{"compound": "ferroelectric LiNbO3", "space_group": "No. 161", "system": "+0.75% biaxial strain in the (0001) plane", "method": "PBE", "remark": "doubtful", "electron effective mass [electron masses]": 1.13}
{"compound": "InGaS2", "system": "atomically thin sheet, on the lattice of InGaSe2", "method": "PBE+D3(BJ)", "calculated smallest direct gap [eV]": 1.440}
{"compound": "TiPdSi2", "space_group": "Pmc21", "system": "-1% biaxial strain in the (100) plane", "method": "RPBE", "density of states within about 0.2 eV of the Fermi level [states/eV per atom]": 0.432}
{"compound": "hcp Nb", "space_group": "No. 194", "measured": "Nb (Im-3m): volume 17.98 Å³/atom (diffraction)", "method": "PBE", "volume [Å³ per atom]": 18.6}
{"compound": "Sc5YN6", "space_group": "No. 12", "method": "AM05", "calculated band gap [eV]": 0.00}
{"compound": "Sb8Te9", "space_group": "No. 166", "system": "+1% uniaxial strain along [11-20]", "measured": "unstrained Sb8Te9 (R-3m): volume 31.85 Å³/atom (293 K, diffraction)", "method": "PBE+D3(BJ)", "volume [Å³ per atom]": 31.4}
{"compound": "ZrTa2N3", "space_group": "C2/m", "system": "+0.75% uniaxial strain along [001]", "method": "PBE", "lattice constant a [Å]": 13.78, "lattice constant b [Å]": 3.157, "lattice constant c [Å]": 6.363, "density [g/cm³]": 12.21, "mean distance to the nearest neighbour [Å]": 2.204, "shortest distance from Ta to its first shell of neighbours [Å]": 2.166}
{"compound": "AgCuCoSn", "space_group": "No. 216", "method": "r2SCAN", "magnetic moment [μB per atom]": 0.43}
{"compound": "In3La3TlGa2", "space_group": "No. 174", "method": "r2SCAN", "remark": "doubtful: it includes the strain energy of another functional's geometry", "formation energy [eV per atom]": -0.62}
{"compound": "Ga6AsSb5", "space_group": "No. 8", "system": "+1% biaxial strain in the (001) plane, other dimensions held", "method": "r2SCAN", "mean distance to the nearest neighbour [Å]": 2.604, "shortest distance from Ga to its first shell of neighbours [Å]": 2.504, "longest distance from Ga to its first shell of neighbours [Å]": 2.694}
{"compound": "low-temperature 4H-SrMnO3", "system": "+1.5% biaxial strain in the (001) plane", "measured": "unstrained SrMnO3 (4-layer polytype, C2221): ordered moment 2.27 μB (for Mn, neutron powder diffraction)", "method": "PBEsol", "remark": "not the ground state", "largest spin moment on one atom [μB]": 2.662, "energy relative to the unstrained cell [meV/atom]": 3.969, "mean in-plane stress, positive in tension [GPa]": 3.835}
{"compound": "Pb4SnS2Te3", "space_group": "No. 12", "system": "+0.5% biaxial strain in the (001) plane", "method": "HSE06", "calculated band gap [eV]": 0.39}
{"compound": "MnBi2Te4", "space_group": "No. 166", "measured": "ordered moment 4.04 μB (for Mn, 10 K, neutron powder diffraction)", "method": "AM05", "largest spin moment on one atom [μB]": 4.284}
{"compound": "CsLiI2", "space_group": "No. 164", "method": "r2SCAN", "remark": "doubtful", "hole mass (harmonic mean over directions) [m_e]": 1.076}
{"compound": "TaAsCl", "system": "sheet, +3.2% uniaxial strain along a shortest lattice vector", "method": "r2SCAN", "remark": "doubtful: the cells may differ in a second way, such as a distortion that only some of them made, so their differences needn't come from the stated change", "density of states within about 0.2 eV of the Fermi level [states/eV per atom]": 0.385, "energy relative to the unstrained cell [meV/atom]": -13.61, "uniaxial stress, positive in tension [N/m]": -2.191}
{"compound": "CdHgZnSe3", "space_group": "Imm2", "method": "LDA", "volume [Å³ per atom]": 25.6}
{"compound": "YPb2TaO6", "space_group": "No. 38", "method": "PBE", "lattice constant a [Å]": 8.138, "lattice constant b [Å]": 6.200, "lattice constant c [Å]": 6.422, "density [g/cm³]": 7.997, "mean distance to the nearest neighbour [Å]": 2.065, "shortest distance from Y to its first shell of neighbours [Å]": 2.174}
{"compound": "Zr2TiC3", "space_group": "No. 164", "method": "WC", "density of states within about 0.2 eV of the Fermi level [states/eV per atom]": 0.155}
{"compound": "NaPbSi", "space_group": "No. 194", "method": "PBEsol", "formation energy [eV per atom]": 0.14}
{"compound": "GeSi3", "space_group": "No. 115", "system": "+2% biaxial strain in the (100) plane, other dimensions held", "measured": "Si0.75Ge0.25 (diamond-type random alloy, Fd-3m): highest zone-centre phonon 502 cm⁻¹ (film, 300 K, Raman scattering)", "method": "PET-MAD-S 1.6 (machine-learned potential)", "remark": "without LO-TO splitting", "highest zone-center phonon [cm⁻¹]": 473}
{"compound": "Ag3In", "space_group": "P-6m2", "method": "LDA", "density of states within about 0.2 eV of the Fermi level [states/eV per atom]": 0.271, "mean Fermi velocity [10⁵ m/s]": 11.19}
{"compound": "SiGe", "space_group": "No. 156", "method": "GFN1-xTB (tight binding)", "volume [Å³ per atom]": 23.1}
{"compound": "WZrS3Se", "space_group": "P3m1", "system": "on the lattice of WMoS3Se", "method": "LDA", "calculated band gap [eV]": 0.00}
{"compound": "SnGeSeTe", "space_group": "No. 6", "method": "rVV10", "volume [Å³ per atom]": 29.6}